CuIrO3 (space group R-3c) was studied in WC (remark: doubtful: it includes the strain energy of another functional's geometry), where its formation energy equals -0.6 eV/atom.
Within GGA-PBE, La1 Si2 Ti1 (space group Pmc2₁) is found to have a formation energy of -0.5 eV/atom.
Within rVV10, Al4 As3 Ga2 I3 (space group Cm) is found to have a formation energy of -0.3 eV/atom.
Within LDA, willemite-II silicon nitride is found to have a formation energy of -1.4 eV/atom. In the lab, Si3N4 (P63) shows a formation enthalpy of -828 kJ/mol (powder, 298.15 K, fluorine combustion calorimetry).
Within LDA, BiSi2TaO8 (space group I-4m2) (remark: doubtful: it includes the strain energy of another functional's geometry) is found to have a formation energy of -2.8 eV/atom.
Within revPBE, C49 TiSi2 (space group Cmcm) (remark: doubtful: it includes the strain energy of another functional's geometry) is found to have a formation energy of -0.5 eV/atom. Experiment gives TiSi2 (Fddd) a formation enthalpy of -170.9 kJ/mol (powder, high-temperature calorimetry).
A 2D slab of Ba4 Cl4 P4 Sn1 Zr3 was studied in GGA-PBE (remark: doubtful: it includes the strain energy of another functional's geometry), where its formation energy equals -1.1 eV/atom.
Within GGA-PBEsol, Ge2 S2 Sb2 Se2 Te1 (space group Cm) (remark: doubtful: it includes the strain energy of another functional's geometry) is found to have a formation energy of -0.2 eV/atom.
ordered MgSn₀.₂₅Ge₀.₂₅Si₀.₅N₂ (space group P1) was studied in rev-vdW-DF2 (remark: doubtful: it includes the strain energy of another functional's geometry), where its formation energy equals -1.0 eV/atom.
A 2D slab of ordered W₀.₅Mo₀.₅S₀.₅Se₁.₅ (space group Pmn2₁) (1-layer slab) was studied in PBE+D3(BJ), where its formation energy equals -0.6 eV/atom.
Pb1 Te3 Ti1 (space group R3m) was studied in LDA (remark: doubtful: it includes the strain energy of another functional's geometry), where its formation energy equals -0.4 eV/atom.
Within GGA-PBE, Al5 N6 Y1 (space group C2/m) is found to have a formation energy of -1.1 eV/atom.
Within PET-OMat-S (machine-learned potential), Ag1 Al2 Ni1 (space group C2/m) is found to have a formation energy of -0.2 eV/atom.
Within GGA-PBEsol, Cs4HfZrBr12 (space group R-3m) is found to have a formation energy of -1.8 eV/atom.
Within r²SCAN, ordered Ta₀.₂₅Nb₀.₇₅C (space group Pm-3m) is found to have a formation energy of -0.7 eV/atom.
Nb1 O6 Sr2 Ti1 (space group I4/m) was studied in MACE-MPA-0 (machine-learned potential), where its formation energy equals -3.1 eV/atom.
Within GGA-PBE, ordered Ta₀.₅Nb₀.₅Ru (space group P4/mmm) is found to have a formation energy of -0.3 eV/atom.
Ge1 Mg1 O4 Zn1 (space group Imma) was studied in PBEsol+D3(BJ) (remark: doubtful: it includes the strain energy of another functional's geometry), where its formation energy equals -2.0 eV/atom.
Within LDA, Si9Ge3N16 (space group P1) is found to have a formation energy of -1.2 eV/atom.
Ge1 Ni1 Pd1 (space group Pmn2₁) was studied in MACE-MPA-0 (machine-learned potential), where its formation energy equals -0.4 eV/atom.
Within GGA-PBEsol, Ni6 Pt1 (space group C2/m) (remark: doubtful: it includes the strain energy of another functional's geometry) is found to have a formation energy of 0.0 eV/atom.
Within r²SCAN+D3(BJ), ordered Na₃BSe₂.₅S₀.₅ (space group P1) is found to have a formation energy of -1.0 eV/atom.
indium monoselenide (space group Pnnm) was studied in PET-OMAD-S+D3(BJ) (machine-learned potential), where its formation energy equals -0.5 eV/atom. When InSe (phase not stated) is measured, the formation enthalpy is -120 kJ/mol, or -0.622 eV/atom.
Within PET-OMAD-S (machine-learned potential), AlInB3N5 (space group Cm) is found to have a formation energy of -0.7 eV/atom.
ordered Hf₀.₅Zr₀.₅WN₂O₂ (space group P1) was studied in LAK (remark: doubtful: it includes the strain energy of another functional's geometry), where its formation energy equals -1.9 eV/atom.
Within MACE-MPA-0 (machine-learned potential), Li2BaMgP2O8 (space group P-3) is found to have a formation energy of -2.8 eV/atom.
Al3 Cu1 La1 (space group I4mm) was studied in PET-MAD-S 1.6 (machine-learned potential), where its formation energy equals -0.5 eV/atom.
Within GGA-PBE, Ni2GeSi (space group Pmm2) is found to have a formation energy of -0.3 eV/atom.
Within MACE-MPA-0 (machine-learned potential), rutile HfO2 (space group P42/mnm) is found to have a formation energy of -3.7 eV/atom. Experimentally, HfO2 (phase not stated) has a formation enthalpy of -3.94 eV/atom (298 K).
Within PBE+D3(BJ), C6 Si5 Sn1 (space group Cm) (remark: doubtful: it includes the strain energy of another functional's geometry) is found to have a formation energy of 0.0 eV/atom.
In2Ga4ScAlO12 (space group P1) was studied in GGA-PBEsol (remark: doubtful: it includes the strain energy of another functional's geometry), where its formation energy equals -2.1 eV/atom.
Within GGA-PBE, WAs2 (space group C2/m) is found to have a formation energy of -0.1 eV/atom.